Calculated properties

crystal	space group	theory	result	measured
triclinic BaAl2TeI6	No. 1	r²SCAN+rVV10	calculated least direct gap 3.41 eV	-
orthorhombic SiOSe	No. 36	hybrid DFT (HSE06)	calculated least direct gap 4.75 eV	-
RbIF2	C2/m	hybrid DFT (HSE06)	calculated least direct gap 4.27 eV	-
orthorhombic GaOCl	No. 29	hybrid DFT (HSE06)	calculated least direct gap 4.37 eV	-
orthorhombic LiSrBi	No. 62	hybrid DFT (HSE06)	calculated least direct gap 1.04 eV	-
rhombohedral Li4SrSb2	No. 166	hybrid DFT (HSE06)	calculated least direct gap 2.09 eV	-
KMoO3F	P-6m2	hybrid DFT (HSE06)	calculated least direct gap 5.43 eV; density 2.30 g/cm³; energy above competing phases 112 meV/atom	-
tetragonal KMnP	No. 129	hybrid DFT (HSE06)	calculated least direct gap 2.13 eV	-
LiNpO4	R-3m	hybrid DFT (HSE06)	calculated least direct gap 2.99 eV	-
orthorhombic K2CuGaP2	No. 59	hybrid DFT (HSE06)	calculated least direct gap 0.79 eV	-
triclinic PdTeBr2	No. 2	hybrid DFT (HSE06)	calculated least direct gap 1.57 eV	-
orthorhombic RbNaTa2O6	No. 25	hybrid DFT (HSE06)	calculated least direct gap 3.79 eV	-
beta-VO(PO4)	-	DFT (r2SCAN)	calculated least direct gap 2.00 eV	-
tetragonal Mg3As2	No. 122	hybrid DFT (HSE06)	calculated least direct gap 1.99 eV	Mg3As2 (cubic, Ia-3): band gap 2.6 eV
monoclinic Rb2TiO3	No. 11	hybrid DFT (HSE06)	calculated least direct gap 5.09 eV	-
NH4GeBr3	R3m	hybrid DFT (HSE06)	calculated least direct gap 1.70 eV	-
monoclinic Tl2Ge2Te3	No. 5	hybrid DFT (HSE06)	calculated least direct gap 0.91 eV	-
monoclinic AgBiI4	No. 10	hybrid DFT (HSE06)	calculated least direct gap 1.90 eV	AgBiI4 (alloy, Fd-3m): smallest direct gap 1.8 eV (film, UV-vis absorption)
orthorhombic TaSeF3	No. 44	hybrid DFT (HSE06)	calculated least direct gap 3.43 eV	-
tetragonal KMg4As3	No. 123	r²SCAN+rVV10	calculated least direct gap 1.60 eV	-
KScS2	R-3m	hybrid DFT (HSE06)	calculated least direct gap 3.70 eV	-
Na2LiAlF6	I41/acd	PBE0	calculated least direct gap 9.80 eV; density 2.67 g/cm³	-
orthorhombic OsAsP	No. 31	hybrid DFT (HSE06)	calculated least direct gap 1.74 eV	-
cubic KCdF3	No. 221	vdW-DF3-opt2	calculated least direct gap 4.72 eV	-
rhombohedral ZrSnO3	No. 148	vdW-DF-cx	calculated least direct gap 2.93 eV	-
Cu2AuTaSe4	P-42m	hybrid DFT (HSE06)	calculated least direct gap 2.57 eV	-
Be2(BO3)F	R32	hybrid DFT (HSE06)	calculated least direct gap 8.29 eV	-
CuGe2N3	Cmc21	hybrid DFT (HSE06)	calculated least direct gap 1.82 eV; density 6.17 g/cm³; energy above competing phases 93 meV/atom	-
ZrP2O6F2	P-3m1	hybrid DFT (HSE06)	calculated least direct gap 6.00 eV	-
tetragonal K2MgCl4	No. 139	hybrid DFT (HSE06)	calculated least direct gap 6.57 eV	-
Ag2HgGeF8	P2/m	hybrid DFT (HSE06)	calculated least direct gap 2.84 eV	-
BiTaO4	C2221	hybrid DFT (HSE06)	calculated least direct gap 4.87 eV	BiTaO4 (P-1): band gap 3.06 eV (powder, UV-vis diffuse reflectance)